Task: estimate the G0W0@PBE result for Sr2Si5N8 in Pmn21 (single point on the r2SCAN geometry).
Answer: theoretical band gap 4.9 eV
In the lab, it shows an optical gap of 4.4 eV (approximate, reflection spectrum).

Task: estimate the r2SCAN+D3 result for rock-salt EuSe.
Answer: elastic constant C33 131 GPa, elastic constant C44 24.4 GPa and elastic constant C66 24.4 GPa
In the lab, it shows a C44 of 22.8 GPa (cubic, 77 K).

Q: What does rev-vdW-DF2 give for tetragonal Fe2B in I4/mcm?
A: The local spin moment on Fe is 1.79 Bohr magnetons.
In the lab, it shows an ordered moment of 1.9 μB (tetragonal CuAl2-type, for Fe).

Task: estimate the BEEF-vdW result for tetragonal TlSe in I4/mcm.
Answer: cell volume per atom 31 Å³/atom
Experimentally, it has a volume of 28.02 Å³/atom (diffraction).